Calculated properties

- NiVSi in F-43m: r2SCAN (remark: doubtful) density of states within about 0.4 eV of the Fermi level 0.840 states/eV per atom, spin polarisation near the Fermi level 88.38 %
- CdAs2O6 (cadmium metaarsenate) in P-31m, (11-20) face, d_slab = 4.9 Å: PBEsol electron affinity 5.40 eV
- bcc tantalum: LDA volume 17.2 Å³/atom; vs measured: volume = 18.01 Å³/atom (diffraction)
- SnPb4S4Se(1 0 0) surface in I4mm, d_slab = 4.3 Å: HSEsol ionization energy 5.29 eV
- Ga4InAlP4As2 in Cm: LDA (remark: doubtful: it includes the strain energy of another functional's geometry) energy of formation -0.36 eV/atom
- HfNCl in R-3m, neutral Hf vacancy, under +1.6% of biaxial strain in the (0001) plane (on the ordered crystal's own axes), 24-atom cell, from the pure elements: PBE+D3(BJ) defect formation energy 11.94 eV
- BAs (boron arsenide) in P3m1, free-standing 2D crystal, 1L nanosheet: rev-vdW-DF2 cleavage energy 0.31 J/m2
- ZnSnO3 (zinc metastannate) in C2/m, (0 0 1) face, d_slab = 22.6 Å: PBE (remark: doubtful: it includes the strain energy of another functional's geometry) surface energy 0.83 J/m2
- Hf3Se4STe, sheet: PBE0@PBE ionization energy 6.10 eV
- tetragonal lead titanate, Pb_Ti^{0}, 30-atom supercell, elemental reference states: r2SCAN defect formation energy 7.90 eV
- ScP (scandium phosphide) in P63/mmc, (11-20) face, d_slab = 5.5 Å: PET-MAD-S 1.6 (machine-learned potential) surface energy 1.62 J/m2
- Heusler Ni2MnSb(1 1 0) surface, d_slab = 8.4 Å: WC net moment 1.04 μB/atom